DFT results

Ca4NAsTe (Cmcm) / PBEsol / atomic volume 23.9 Å3/atom
Cs4RbF5 (C2/m) / r2SCAN0 / calculated band gap 8.50 eV
Zr3Sb2O3 (Cmcm) / SevenNet-l3i5 (machine-learned potential) (remark: doubtful: it relaxed to a cell whose proportions differ from the given one's by over 8%; without LO-TO splitting) / highest Γ-point phonon frequency 612 cm⁻¹
Sn3TaS5Se3 (Pm) / rVV10 (remark: without LO-TO splitting) / highest Γ-point phonon frequency 342 cm⁻¹
CaClI (C2/m), under uniaxial strain of +3% in the [001] direction / r2SCAN+D3(BJ) (remark: without LO-TO splitting) / highest Γ-point phonon frequency 238 cm⁻¹
Pt3V (Fmmm) / r²SCAN / net spin moment 0.26 μ_B/atom [expt.: Pt3V (Pm-3m): saturation moment per atom 0.025 μB (4.2 K, high-field magnetization to 150 kOe)]
PbY2CdO6 (R3), using the CdBi2PbO6 cell parameters / r2SCAN+rVV10 / calculated lowest direct bandgap 1.732 eV
Al2AsSb (R3m), under uniaxial strain of -1% in the [11-20] direction / r²SCAN (remark: without LO-TO splitting) / highest Γ-point phonon frequency 362 cm⁻¹
VCu2LiSeS3 (Cm) / HSE06 / frequency of the highest optical mode at Γ in the computed cell 485.5 cm⁻¹ / enthalpy of mixing ΔH_mix from the P-42m end members LiCu2VSe4 and LiCu2VS4 -1.480 meV per atom
CdAgKSeS (P-1) / PBEsol+D3(BJ) (remark: doubtful: it relaxed to a cell whose proportions differ from the given one's by over 8%) / atomic volume 24.3 Å3/atom
V5Ti (C2/m) / PBEsol / atomic volume 13.5 Å3/atom
Ti3Ir2Pd (P4/mmm) / SevenNet-0 (machine-learned potential) / atomic volume 15.5 Å3/atom